{"formula": "K2NbI4F2", "sg": "I4/mmm", "case": "bands: r2scan", "xc": "constrained RPA (on r2SCAN's bands without spin)", "U_cRPA (frontier d bands) [eV]": 3.2, "correlation strength U/W of the frontier d bands from constrained RPA": 6.39, "interionic electron-transfer cost normalised to the hopping-induced spread of the orbitals": 6.42}
{"formula": "MnReF6 (manganese rhenium fluoride)", "sg": "R3", "xc": "r2SCAN+U", "remark": "the magnetic order is undecided", "magnetic moment [μB/atom]": 1.00}
{"formula": "intermetallic EuPtAl", "sg": "Pnma", "xc": "r²SCAN", "largest atom-resolved magnetic moment [μ_B]": 6.72, "net magnetization [T]": 1.31, "magnitude of the spin polarization at the Fermi level [%]": 32, "ferromagnetic stabilization energy relative to the lowest competing magnetic order [meV per magnetic atom]": 6}
{"formula": "MnO(OH)2", "sg": "P-1", "xc": "r2SCAN+U", "formation enthalpy [eV/atom]": -1.44}
{"formula": "HfTaTeI7", "sg": "P2", "xc": "HSE", "computed direct gap Eg^dir [eV]": 0.77}
{"formula": "LuYIr8B8", "sg": "P-4m2", "xc": "r²SCAN", "cell volume per atom [Å³ per atom]": 11.9}
{"formula": "BaCu6Si2 (barium copper silicide)", "sg": "P4/mmm", "xc": "r2SCAN+rVV10", "magnetic moment [μB/atom]": 0.00}
{"formula": "VF2", "sg": "P42/mnm", "xc": "r2SCAN+U", "computed direct gap Eg^dir [eV]": 2.60}
{"formula": "LiLaTiO4", "sg": "Ama2", "xc": "r²SCAN", "formation enthalpy [eV/atom]": -3.26}
{"formula": "BaNd2MnS5 (barium neodymium manganese sulfide)", "sg": "I4/mcm", "xc": "r²SCAN", "theoretical density [g/cm^3]": 4.94, "decomposition energy ΔEd (compound minus competing phases) [meV atom⁻¹]": 7}
{"formula": "OsSb2 (osmium antimonide)", "sg": "Pa-3", "xc": "GGA-PBE", "magnetic moment [μB/atom]": 0.00}
{"formula": "La2Cr2O5", "sg": "P42/m", "xc": "r2SCAN+U", "computed band-gap energy [eV]": 2.32}
{"formula": "K3Na2Mn3F12", "sg": "Pmm2", "xc": "r2SCAN+U", "magnetic moment [μB/atom]": 0.26}
{"formula": "CsHgInF6 (cesium mercury indium fluoride)", "sg": "Pmmm", "xc": "HSE", "computed direct gap Eg^dir [eV]": 5.04}
{"formula": "GaOSe", "sg": "P21", "xc": "r2SCAN+rVV10", "theoretical density [g/cm^3]": 4.39, "decomposition energy ΔEd (compound minus competing phases) [meV atom⁻¹]": 121, "cohesive energy of the solid [eV/atom]": 4.13}
{"formula": "Rb2CuF4 (rubidium copper fluoride)", "sg": "P21/c", "xc": "r2SCAN+rVV10", "magnetic moment [μB/atom]": 0.14}
{"formula": "Zr(OH)4", "sg": "Cmmm", "xc": "HSE", "computed band-gap energy [eV]": 3.86, "measured": "Zr(OH)4 (phase not stated): optical gap 2.75 eV (indirect, outer layer of anodic film on Zr, photocurrent spectroscopy)"}
{"formula": "CsKCr2Te4", "sg": "R-3m", "xc": "r²SCAN", "formation enthalpy [eV/atom]": -0.80}
{"formula": "CsCuHg2Se3", "sg": "P42/mmc", "xc": "HSE", "magnetic moment [μB/atom]": 0.00}
{"formula": "rutile MnF2", "sg": "P42/mnm", "xc": "r2SCAN+U", "bulk modulus K [GPa]": 94, "measured": "bulk modulus 88 GPa"}
{"formula": "ZnNiF6", "sg": "R-3", "xc": "r²SCAN", "magnetic moment [μB/atom]": 0.00}
{"formula": "intermetallic NaFe4Al8", "sg": "I4/mmm", "xc": "r²SCAN", "magnetic moment [μB/atom]": 0.61}
{"formula": "MgTi2O4 (magnesium titanium oxide)", "sg": "P-4m2", "xc": "GGA-PBE", "bulk modulus K [GPa]": 168}
{"formula": "FeCoSi (iron cobalt silicide)", "sg": "P-3m1", "xc": "r2SCAN+rVV10", "magnetic moment [μB/atom]": 1.00}